Ba3Er2O5Cl2 (I4/mmm): theory against experiment

Lattice constant a: calculated: DFT-PBEsol 4.352 Å | experiment: 4.386 Å (single crystal, 200 K, single-crystal X-ray diffraction)
Lattice constant c: calculated: DFT-PBEsol 24.66 Å | experiment: 24.637 Å (single crystal, 200 K, single-crystal X-ray diffraction)